{"compound": "trigonal InAl3SbAs3", "space_group": "#156", "system": "fixed GaAl3SbAs3 cell", "method": "HSE", "calculated electronic band gap [eV]": 1.23}
{"compound": "cubic Pt3Ge", "space_group": "#221", "system": "fixed Ni3Ge cell", "method": "HSE", "calculated electronic band gap [eV]": 0.00}
{"compound": "rhombohedral KRb2Cu3AsP", "space_group": "#160", "method": "HISS", "calculated electronic band gap [eV]": 2.30}
{"compound": "tetragonal MoRu4Al3", "space_group": "#123", "method": "HISS", "calculated electronic band gap [eV]": 0.00}
{"compound": "orthorhombic Sc2In3N5", "space_group": "#44", "method": "TPSSh", "calculated electronic band gap [eV]": 1.53}
{"compound": "monoclinic Ga2AlB3N2Sb4", "space_group": "#8", "system": "fixed Ga2AlB3N2As4 cell", "method": "HSE", "calculated electronic band gap [eV]": 0.00}
{"compound": "chalcopyrite CdSiAs2", "system": "shear strain of +1.5% between the [110] and [001] directions", "method": "SCAN+rVV10", "calculated electronic band gap [eV]": 1.03, "lab value": "unstrained CdSiAs2 (chalcopyrite, I-42d): band gap = 1.6 eV (298 K)"}
{"compound": "Heusler NbRu2Ga", "space_group": "Fm-3m", "system": "on the lattice of NbRu2Al", "method": "r²SCAN", "calculated electronic band gap [eV]": 0.00}
{"compound": "orthorhombic WRuCoNi", "space_group": "#47", "system": "+3% biaxial strain parallel to (001)", "method": "r²SCAN+rVV10", "calculated electronic band gap [eV]": 0.00}
{"compound": "trigonal SiP", "space_group": "#164", "system": "-1% biaxial strain parallel to (0001)", "method": "r²SCAN50", "calculated electronic band gap [eV]": 3.11, "lab value": "unstrained SiP (Cmc21): band gap = 1.71 eV"}
{"compound": "hexagonal SrCu3Zn2", "space_group": "#191", "system": "fixed SrRh3Zn2 cell", "method": "HSE", "calculated electronic band gap [eV]": 0.00}
{"compound": "SnGeO4", "space_group": "Pmmm", "system": "+4.5% uniaxial strain along [100], other dimensions held", "method": "DD-r²SCANH", "calculated electronic band gap [eV]": 2.98}
{"compound": "rhombohedral VMo2N3", "space_group": "#155", "method": "PBEsol+DMFT", "calculated electronic band gap [eV]": 0.00}
{"compound": "KIrSe2", "space_group": "R3m", "method": "r²SCAN", "calculated electronic band gap [eV]": 1.20}
{"compound": "orthorhombic K4H3Br", "space_group": "#47", "method": "r²SCAN", "calculated electronic band gap [eV]": 3.97}
{"compound": "Mg2CdHgSe4", "space_group": "I-4", "method": "HISS+SOC", "calculated electronic band gap [eV]": 2.35}
{"compound": "orthorhombic K2PbBiSb", "space_group": "#46", "method": "r²SCAN+SOC", "calculated electronic band gap [eV]": 0.00}
{"compound": "tetragonal Fr2KAsH2F4", "space_group": "#139", "method": "HSE", "calculated electronic band gap [eV]": 3.08}
{"compound": "orthorhombic La4RuIr", "space_group": "#65", "method": "HSE", "calculated electronic band gap [eV]": 0.00}
{"compound": "monoclinic Cs2SiS3", "space_group": "#12", "method": "optB88-vdW", "calculated electronic band gap [eV]": 2.86}
{"compound": "monoclinic Li2PbCl4", "space_group": "#12", "method": "DD-RSH-CAM+SOC", "calculated electronic band gap [eV]": 5.48}
{"compound": "CoAlGe", "space_group": "P4/nmm", "system": "+2% biaxial strain in the (110) plane, other dimensions held", "method": "r²SCAN+SOC", "calculated electronic band gap [eV]": 0.00}
{"compound": "cubic NaCaHgSb", "space_group": "#216", "method": "r²SCAN", "calculated electronic band gap [eV]": 0.75}
{"compound": "RbIn2TlSe4", "space_group": "P-6m2", "system": "+2% biaxial strain in the (10-10) plane, other dimensions held", "method": "DSH+SOC", "remark": "doubtful: the k-points may have missed a band edge, or a crossing of bands", "calculated electronic band gap [eV]": 1.57}
{"compound": "cubic SnS2", "space_group": "#227", "system": "-3.6% uniaxial deformation along [001]", "method": "HSE", "calculated electronic band gap [eV]": 1.96, "lab value": "unstrained SnS2 (berndtite, P-3m1): band gap = 2.1 eV"}
{"compound": "Hf2Co4AgAu", "space_group": "I4/mmm", "method": "LDA+SOC", "calculated electronic band gap [eV]": 0.00}
{"compound": "rhombohedral In3Al2P4Sb", "space_group": "#160", "system": "+3% biaxial strain parallel to (0001)", "method": "optB86b-vdW", "calculated electronic band gap [eV]": 0.00}
{"compound": "trigonal SrCa2O3", "space_group": "#164", "method": "HSE12", "calculated electronic band gap [eV]": 5.49}
{"compound": "LiBiO2", "space_group": "C2/c", "method": "HSE", "calculated electronic band gap [eV]": 2.36}
{"compound": "tetragonal Cs2HfBr5I", "space_group": "#107", "system": "+2% uniaxial deformation along [110]", "method": "HSE", "calculated electronic band gap [eV]": 3.77}
{"compound": "SrCuO2", "space_group": "Cmcm", "system": "+1.2% shear strain between [010] and [001]", "method": "HSE12s", "calculated electronic band gap [eV]": 0.00, "lab value": "SrCuO2 (Cmcm): optical gap = 1.42 eV (roughly, for light polarised along the Cu–O chains, at 300 K, by optical absorption and photoreflectance, on a single crystal)"}
{"compound": "trigonal Mg2SeTe", "space_group": "#156", "system": "-1% biaxial strain parallel to (0001)", "method": "GGA-PBEsol", "calculated electronic band gap [eV]": 1.66}